{"formula": "TaSbO3", "sg": "C2/m, No. 12", "xc": "a Pourbaix diagram (r2SCAN+D4, with tabulated energies of ions and oxides)", "maximum percentage of non-O, non-H atoms lost to dissolution or gas evolution at pH 1 from −0.7 to 0.7 V [%]": 50, "Pilling–Bedworth ratio for the O-containing solids formed at the material's least stable point from −0.7 to 0.7 V at pH 1": 0.0, "largest thermodynamic driving force for aqueous decomposition at pH 1 over the −0.7 to 0.7 V potential window [eV per atom]": 0.56}